Calculated properties

compound; space group; case; functional; remark; result; experiment
VNbO4; P-421m; -; DFT-PBE; -; "mean density of states in a window of roughly ±0.4 eV centred on EF 0.376 states/eV per atom; electron spin polarization in an energy window around EF 87.94 %; max. atomic spin moment ms 1.679 μB"; -
Al2AsBi; P3m1; -; DFT-PBEsol; -; E_f -0.1 eV atom⁻¹; -
Ca2Sn; Pnma; (001) facet, 4.8 Å thick; optB88-vdW; -; workfunction 2.2 eV; -
AgAlSeS; I212121; -; WC; doubtful: it includes the strain energy of another functional's geometry; enthalpy of mixing ΔH_mix from the I-42d end members AgAlSe2 and AgAlS2 4.788 meV/atom; -
TiMo7; Cmmm; -; DFT (r2SCAN); -; "cell parameter a 6.306 Å; unit cell dimension b 8.891 Å; unit cell dimension c 4.464 Å"; -
Ta2VC3; Immm; (001) facet, 9.1 Å thick; DFT (LDA); -; E_surf 4.0 J m-2; -
Al4P3As; Cm; (010) facet, 9.8 Å thick; PET-MAD-S 1.6 (machine-learned potential); -; E_surf 1.0 J m-2; -
In2Ga3AlSb3As3; Cm; -; DFT-PBEsol; -; enthalpy of mixing ΔH_mix from the Cm end members In2Ga3AlAs6 and In2Ga3AlSb6 19.97 meV/atom; -
Ga2NP; P3m1; neutral Ga vacancy (V_Ga) (site 4 of 6), 36-atom host supercell, chemical potentials taken from the elemental phases; DFT-PBE; -; E_form 2.5 eV; -
hexagonal GaTe; P63/mmc; sheet, 2 layers; PBE+D3; -; electron affinity χ 4.1 eV; -
EuPbS2; R-3m; -; DFT (r2SCAN); doubtful: it includes the strain energy of another functional's geometry; E_f -1.6 eV atom⁻¹; -
LaIrSi3; I4mm; (100) facet, 8.5 Å thick; MACE-MPA-0 (machine-learned potential); -; E_surf 1.2 J m-2; -
ScCu2InO4; C2/m; -; MACE-MPA-0+D3(BJ) (machine-learned potential); -; "VRH shear modulus G 35.99 GPa; E_Hill 98.83 GPa; isotropic Poisson ratio (VRH) 0.373; longitudinal sound velocity vl (polycrystalline) 5.718 km s⁻¹; polycrystalline shear wave velocity 2.575 km s⁻¹; Debye temperature derived from elastic moduli 363.9 K"; -
Ru3Ni; Cmc21; (110) surface, 9.0 Å film; DFT (LDA); -; workfunction 4.8 eV; -
ferroelectric LiTaO3; R3c; Ti substituting for Ta, 1 in 8; r2SCAN+D3(BJ); -; "total magnetization of the cell 1 μB; max. atomic spin moment ms 0.137 μB"; -
MgZnO2; Pmn21; (100) facet, 8.2 Å thick; rigid-ion Morse (force field); -; E_surf 1.3 J m-2; -
K3Au3Sb2; R-3m; Cd substituting for Au (Cd_Au), 1/12 substitution; B3LYP; -; "calculated largest spacing between adjacent energy levels near the Fermi level 1.084 eV; calculated HOMO-LUMO gap 0.386 eV; total magnetization of the cell 1 μB; max. atomic spin moment ms 0.039 μB"; -
γ-AlH3; -; neutral H vacancy (V_H) (site 2 of 4), aluminum-rich, 48 atoms/cell; PET-OMat-S (machine-learned potential); -; E_form 0.7 eV; -
PtSSe; C2/m; nanosheet, 1 ML; rev-vdW-DF2; -; electron affinity χ 4.7 eV; -
FeOCl; Pmmn; nanosheet, 1 ML; DFT (r2SCAN); not the ground state; electron affinity χ 6.4 eV; -
beta′-MoO3; -; neutral Mo vacancy (V_Mo) (site 1 of 2), molybdenum-rich, 32 atoms/cell; PET-MAD-S 1.6 (machine-learned potential); -; E_form 11.3 eV; -
TaP; P-6m2; (11-20) facet, 6.6 Å thick; DFT-PBE; doubtful; mean density of states in a window of roughly ±0.2 eV centred on EF 0.287 states/eV per atom; -
Cs2LiGaH6; P-3m1; -; DFT-PBEsol; -; E_f -0.2 eV atom⁻¹; -
Cs2PdCl6; Fm-3m; -; DFT-PBEsol; -; E_f -1.3 eV atom⁻¹; -
TiSnS2Se2; P3m1; neutral Se vacancy (V_Se) (next to 3 Ti), 24-atom simulation cell; DFT (LDA); doubtful; "total magnetization of the cell 1.961 μB; max. atomic spin moment ms 0.432 μB"; -
GaAl4As5; Imm2; -; PET-OMat-S (machine-learned potential); -; cell volume per atom 24 Å^3/atom; -
2H-WTe2; -; nanosheet, 3L; DFT (LDA); -; conduction-band effective mass 0.45 m0; -
TeSe5; C2; (100) facet, 10.5 Å thick; DFT-PBEsol; -; "average nearest-neighbor distance ⟨dNN⟩ 2.470 Å; extent of the slab's atomic coordinates along the surface normal 9.476 Å; minimum interatomic distance 2.366 Å"; -
In2AlP2Sb; I-4m2; Ge substituting for In (Ge_In), 1/10 substitution; DFT (r2SCAN); -; "calculated largest spacing between adjacent energy levels near the Fermi level 0.507 eV; calculated HOMO-LUMO gap 0.000 eV"; -
anti-Ruddlesden-Popper Ca4Sb2O; I4/mmm; -; SevenNet-0 (machine-learned potential); -; cell volume per atom 26 Å^3/atom; volume = 25.53 Å³/atom (diffraction)
Co2Cu; I4/mmm; -; PET-OMat-S (machine-learned potential); -; frequency of the lowest Γ-point optical mode (negative values denote imaginary frequencies) 163.8 cm⁻¹; -
MgZn3Se4; P-43m; -; DFT-PBEsol; -; "longitudinal sound velocity vl (polycrystalline) 4.397 km s⁻¹; polycrystalline shear wave velocity 2.235 km s⁻¹; Debye temperature derived from elastic moduli 261.0 K"; -